LDA predicts that O5SbTa (space group I4mm) has an average volume per atom of 18 Å³/atom.

rev-vdW-DF2 predicts that rock-salt TaC (space group Fm-3m) has an average volume per atom of 11 Å³/atom. In experiments on it, the volume is 11.04 Å³/atom (diffraction).

MACE-MPA-0 (machine-learned potential) predicts that MoCr2 (space group Fd-3m) has an average volume per atom of 13 Å³/atom.

r2SCAN gives MnP-type rhodium germanide (+2.4% strain applied along the [100] axis) an average volume per atom of 15 Å³/atom. In experiments on unstrained RhGe (Pnma), the volume is 15.01 Å³/atom (diffraction).

GFN1-xTB (tight binding) gives CuPt-ordered Ga0.5Al0.5As (-0.75% strain applied along the [0001] axis) an average volume per atom of 23 Å³/atom.

PBE predicts that InGa2Bi3 (space group P3m1) has an average volume per atom of 36 Å³/atom.

MACE-MPA-0 (machine-learned potential) predicts that I6Li2Pd (space group I4/mmm) (pressurized to 0.5 GPa) (remark: doubtful: it relaxed to a cell whose proportions differ from the given one's by over 8%) has an average volume per atom of 35 Å³/atom.

SevenNet-0+D3(BJ) (machine-learned potential) gives ordered Zr0.5Ti0.5O2 (space group Cmmm) (ε_biax = -1.6% in the (100) plane) an average volume per atom of 12 Å³/atom.